Computed values

[r²SCAN] Ag2Sn3 (P-3m1, no. 164): volume per atom = 24.4 Å^3/atom
[GFN1-xTB (tight binding)] graphite (carbon) (P6_3/mmc, no. 194), +1% (0001) biaxial strain: lowest zone-center optical phonon frequency (negative if imaginary) = 21.96 cm-1
[r2SCAN+D3(BJ)] SSeSn (P1, no. 1), +0.5% (001) biaxial strain: hole effective mass (harmonic mean over directions) = 0.592 m₀
[GGA-PBE] zinc metaphosphate (ZnP2O6) (C2/c, no. 15): volume per atom = 12.0 Å^3/atom; vs measured: volume = 11.31 Å³/atom (diffraction)
[LDA] B1 indium monoarsenide, +1.6% (111) biaxial strain (remark: without LO-TO splitting): highest-frequency Γ mode without LO–TO splitting = 123 cm-1; vs measured: unstrained InAs (zinc blende, F-43m): highest zone-centre phonon = 218.7 cm⁻¹ (300 K, micro-Raman backscattering)
[r2SCAN+rVV10] AgAlCoCu (I-4m2, no. 119), +2% (001) biaxial strain: DOS near EF (about ±0.4 eV) = 0.385 states/eV per atom, largest on-site spin moment = 1.811 μB
[CHGNet 0.3.0 (machine-learned potential)] otavite (CdCO3) (R-3c), +3% biaxial strain in the (0001) plane: volume per atom = 12.2 Å^3/atom; vs measured: unstrained CdCO3 (R-3c): volume = 11.39 Å³/atom (diffraction)
[PET-OMAD-S (machine-learned potential)] InGa3N3As (P3m1): compression modulus = 118 GPa